DFT results

tetragonal Ru2Ge3; PBEsol+DMFT; calculated band gap 0.3 eV [lab value: band gap = 0.34 eV (tetragonal (high-temperature), high-temperature phase, from resistivity, resistivity vs temperature)]
monoclinic ordered PbSe0.5Te0.5 (110) surface in P2/m, no. 10, 7.7 Å thin film; HSE12; calculated band gap 1.5 eV [lab value: bulk PbSe0.5Te0.5 (alloy, Fm-3m): band gap = 0.3 eV (300 K, optical gap)]
orthorhombic Ag3Co5 (100) surface in Imm2, no. 44, 6.6 Å thin film; r²SCAN; calculated band gap 0.0 eV
tetragonal Rb2TeO2F4 (101) surface in I4/m, no. 87, 10.2 Å thin film; r2SCAN+D4; calculated band gap 4.2 eV